Calculated properties

hexagonal BaCdOTe [P6$_{3}$mc] by PBEsol -> volume 27.4 Å³/atom
rhombohedral Cs$_{2}$N$_{2}$Se [R$\bar{3}$m] by HSE06 -> energy of formation -0.67 eV/atom
cubic Fe$_{4}$HfRu [F$\bar{4}$3m] by AM05 -> net moment 1.66 μB/atom
CsKRbIrH6 [F-43m, No. 216] by LDA -> energy of formation -0.49 eV/atom
rhombohedral BiI$_{6}$InRb$_{2}$ [R$\bar{3}$], -3.6% (11$\bar{2}$0) biaxial strain by r²SCAN -> calculated smallest direct gap 1.062 eV
rhombohedral BiHf$_{2}$NaO$_{6}$ [R3], uniaxial ε_[11$\bar{2}$0] = +3%, ε$_{⊥}$ = 0 by r2SCANh -> calculated smallest direct gap 4.529 eV
Ti2V2Ir [I4/mmm] by PBEsol -> resistivity times mean free path, ρλ (in the basal plane) 6.501 10⁻¹⁶ Ω m², resistivity times mean free path, ρλ (along c) 23.59 10⁻¹⁶ Ω m², Poisson's ratio (Hill average) 0.325, longitudinal speed of sound in a polycrystal 5.726 km/s, transverse speed of sound in a polycrystal 2.915 km/s, elastic Debye temperature 402.2 K
PtTe2 [P-3m1] by HSE12+SOC -> density of states within about 0.2 eV of the Fermi level 0.292 states/eV per atom, mean Fermi velocity 4.914 10⁵ m/s
Zn2Cd2SSe2Te [Cm] by optB88-vdW (remark: doubtful) -> hole mass (harmonic mean over directions) 0.210 m_e
rhombohedral AcH$_{6}$Rh [R$\bar{3}$m], -3% (0001) biaxial strain by r²SCAN -> energy relative to the unstrained cell 8.632 meV/atom, mean in-plane stress, positive in tension -4.696 GPa
orthorhombic PSeV [Immm] by PBEsol -> density of states within about 0.2 eV of the Fermi level 0.786 states/eV per atom, spin polarisation near the Fermi level 13.13 %, shear modulus (Hill average) 93.91 GPa, Young's modulus (Hill average) 229.4 GPa, largest spin moment on one atom 0.280 μB, Poisson's ratio (Hill average) 0.222
tetragonal CdMg$_{2}$Te$_{4}$Zn [I$\bar{4}$] by r²SCAN -> lowest optical phonon at the zone centre (negative if imaginary) 49.38 cm⁻¹, mean lattice thermal conductivity at 300 K 6.835 W/(m K), lattice thermal conductivity across the c axis at 300 K 6.988 W/(m K), lattice thermal conductivity along the c axis at 300 K 6.528 W/(m K), mean lattice thermal conductivity at 300 K with a single isotope of each element 7.006 W/(m K)
orthorhombic Ga$_{5}$N$_{2}$P$_{3}$ [Imm2] by r²SCAN -> volume 16.3 Å³/atom
wurtzite CdSe [P63mc], +1% biaxial strain in the (10-10) plane, other dimensions held by r2SCAN0 -> calculated band gap 2.41 eV; vs measured: unstrained CdSe (P63mc): band gap 1.7 eV (300 K)
H2MgO2 [Cm] by r²SCAN -> mean electronic relative permittivity 2.544, long-wavelength refractive index (mean over directions) 1.595; vs measured: H2MgO2 (brucite, P-3m1): electronic permittivity 2.5 (single crystal, along c, square of measured refractive index), refractive index 1.566 (single crystal, at 589 nm, mean of principal indices)
monoclinic C$_{2}$Si$_{2}$Ta$_{3}$V [Pm] by AM05 -> calculated band gap 0.00 eV
Zr2Fe2Al [Immm], -1.5% uniaxial strain along [100] by SevenNet-l3i5 (machine-learned potential) -> volume 16.2 Å³/atom
TaMoAsP [Imm2] by PBEsol (remark: without LO-TO splitting) -> top optical phonon 403 cm-1
MgLuNi2P2 [P-3m1] by SevenNet-l3i5 (machine-learned potential) -> bulk modulus 104 GPa
tetragonal Pb$_{4}$S$_{2}$SeTe [P4mm], +3% [100] uniaxial strain by HSE06 -> lattice constant c 12.50 Å, density 7.571 g/cm³, mean distance to the nearest neighbour 2.904 Å, shortest distance from S to its first shell of neighbours 2.791 Å, longest distance from S to its first shell of neighbours 3.145 Å, mean transverse strain -1.017 %
triclinic CuO$_{6}$Sc$_{3}$ [P$\bar{1}$], +1.5% (010) biaxial strain by r²SCAN (remark: doubtful) -> static permittivity 19.2
hexagonal NNaSn [P6$_{3}$mc] by r2SCAN+D3(BJ) -> volume 17.0 Å³/atom; vs measured: volume 17.44 Å³/atom (220 K, diffraction)
orthorhombic AlCo$_{5}$ [Amm2] by HSE06 (remark: doubtful: it relaxed to a cell whose proportions differ from the given one's by over 8%) -> calculated band gap 0.00 eV
cubic NNd$_{3}$Sr [Pm$\bar{3}$m] by PBEsol -> net moment 2.53 μB/atom